Crystal; Space group; Case; Method; Calculated lowest direct bandgap [eV]; observed
TiGe₂O₆(001); #5; thickness t = 11.6 Å; DFT-HSE06; 5.394; -
ferroelectric LiTaO₃(112̄0); -; thickness t = 10.3 Å; HSE06@PBE; 5.312; bulk LiTaO3 (R3c): smallest direct gap = 4.9 eV (298 K)
CdI2-type HfSe₂; -; nanosheet, 5-layer; PBE0@PBE; 3.014; bulk HfSe2 (1T, P-3m1): smallest direct gap = 2.02 eV (reflectivity)
Si2N2O; Cmc21; -; HSE06@PBE; 6.397; -